formula; symmetry; system; theory; remark; result; lab value
Ti-Nb-Mo compound TiNb2Mo3; Cmmm, No. 65; -; PBEsol; -; compression modulus 216 GPa; -
Al2CO; I-42d, No. 122; uniaxially strained by +1% along [100]; r2SCAN; without LO-TO splitting; highest phonon wavenumber at q = 0 (without LO–TO splitting) 827 cm⁻¹; -
Hf-Mn-Ir-Rh compound HfMnIrRh; F-43m, No. 216; -; PBEsol; -; Debye temperature from elastic constants 291.1 K; -
Al2W2S5O3; Imm2, No. 44; -; r2SCAN; -; highest Gamma-point phonon wavenumber of the calculated cell 729.3 cm⁻¹; -
Cr-Au compound CrAu3; Pm-3m, No. 221; -; rVV10; without LO-TO splitting; highest phonon wavenumber at q = 0 (without LO–TO splitting) 166 cm⁻¹; -
Cd2Hg2ZnSe5; R3m; +2.4% biaxial strain in the (10-10) plane, other dimensions held; PET-OMat-S (machine-learned potential); -; lowest ω_opt(Γ) (< 0 if imaginary) 21.95 cm⁻¹; -
CaAl3; Fm-3m; on the lattice of CaMg3; PBEsol; doubtful; "density of electronic states g(E) within roughly 0.2 eV on either side of the Fermi level 0.687 states/eV per atom; mean Fermi velocity ⟨vF⟩ 7.605 10⁵ m/s"; -
Mg4SeO3; Pm-3m, No. 221; -; PET-OMAD-S (machine-learned potential); doubtful: the cell and its end members may not have kept one structure; mixing energy relative to MgO and MgSe in the Fm-3m structure 508.7 meV atom⁻¹; -
ordered Ca2Sn0.5Ge0.5P2; Cm, No. 8; -; HSE06; -; calculated bandgap energy 0.69 eV; -
CoNi5; P4/mmm; +1.6% uniaxial strain along [110]; MEAM (force field); -; atomic volume 11.0 A^3/atom; -
tantalum tungsten molybdenum phosphide (TaWMo2P4); Pmm2, No. 25; -; PBEsol; -; "density of electronic states g(E) within roughly 0.2 eV on either side of the Fermi level 0.434 states/eV per atom; Hill-averaged shear modulus GH 140.1 GPa; Young's modulus E in the Hill approximation 350.9 GPa; Poisson's ratio νH in the Hill approximation 0.252; longitudinal sound speed in the polycrystalline material 6.583 km/s; transverse elastic wave velocity in the polycrystal 3.791 km/s"; -
In2BaTe2Se2; C2, No. 5; -; r2SCAN; -; heat of formation -1.09 eV/atom; -
Li-Cu compound Li3Cu; Pmm2, No. 25; -; r2SCAN; -; heat of formation 0.07 eV/atom; -
ZrHf2S4Se2; Cm, No. 8; -; LDA; -; atomic volume 21.8 A^3/atom; -
AlGa2AsSb2; Imm2, No. 44; -; PET-OMat-S (machine-learned potential); -; atomic volume 27.8 A^3/atom; -
Al3P2As; P-4m2; -; PET-OMat-S (machine-learned potential); -; "elastic stiffness c44 56.38 GPa; Poisson's ratio νH in the Hill approximation 0.260; empirically estimated Vickers hardness 6.645 GPa; longitudinal sound speed in the polycrystalline material 6.987 km/s; transverse elastic wave velocity in the polycrystal 3.982 km/s; Debye temperature from elastic constants 472.2 K"; -
ordered Ta0.25Nb0.75Mo; Pmmm, No. 47; uniaxially strained by -0.8% along [010]; LDA; -; density of electronic states g(E) within roughly 0.2 eV on either side of the Fermi level 0.609 states/eV per atom; -
pyrite-type MgTe2; Pa-3; -; PET-OMAD-S (machine-learned potential); -; atomic volume 28.6 A^3/atom; volume = 28.89 Å³/atom (diffraction)
strontium calcium antimonide (SrCa2Sb2); P-3m1, No. 164; -; PBEsol; -; compression modulus 33 GPa; -
Ti-Ir compound Ti3Ir; Fm-3m, No. 225; -; LAK; doubtful: the cells may be in different spin or electronic states, so their differences needn't come from the stated change; atomic volume 15.9 A^3/atom; Ti3Ir (Pm-3n): volume = 15.71 Å³/atom (diffraction)
In4GaAsBi4; Imm2, No. 44; -; HSE06; -; density of electronic states g(E) within roughly 0.2 eV on either side of the Fermi level 0.035 states/eV per atom; -
Ba-Sr-Ga compound BaSr2Ga; P4/mmm, No. 123; -; HSE06; -; calculated bandgap energy 0.00 eV; -
AlTaO4; Cmmm; -; TASK; -; calculated minimum direct band gap 3.061 eV; -
Mg2Cd2Hg2TeS5; C2; +3% uniaxial strain along [010], other dimensions held; r2SCAN; -; lowest ω_opt(Γ) (< 0 if imaginary) 19.33 cm⁻¹; -
HgAt2; P4_2/nmc, No. 137; -; r2SCAN+D4+SOC; -; heat of formation -0.20 eV/atom; -
ZnAgCuGeS4; I-4, No. 82; -; HSE06; -; "lattice constant a 5.373 Å; c-axis length 11.25 Å; calculated density 4.477 g/cc; mean nearest-neighbour distance 2.305 Å; shortest bond length from Ag to its first coordination sphere 2.518 Å; distance from Ag to its farthest first-shell neighbor 2.518 Å"; -
BaScSe2F; P4/mmm; -; r2SCAN; without LO-TO splitting; highest phonon wavenumber at q = 0 (without LO–TO splitting) 356 cm⁻¹; -
Ti4CoSi; I422; -; PBEsol; -; heat of formation -0.47 eV/atom; -
ordered In0.2Al0.8P0.6As0.4; R3m, No. 160; external pressure of 1.5 GPa; DD-r2SCANH; -; calculated minimum direct band gap 2.974 eV; -
chalcopyrite CdSiP2; -; uniaxially strained by +1% along [100]; PBEsol; -; calculated bandgap energy 1.20 eV; unstrained CdSiP2 (chalcopyrite, I-42d): band gap = 2.3 eV
calcium gold oxide (CaAuO2); C2/m, No. 12; -; PBEsol+D3; -; calculated minimum direct band gap 1.481 eV; -
Mg3Zn3S4Te2; P3m1; -; r2SCAN; -; lowest ω_opt(Γ) (< 0 if imaginary) 26.78 cm⁻¹; -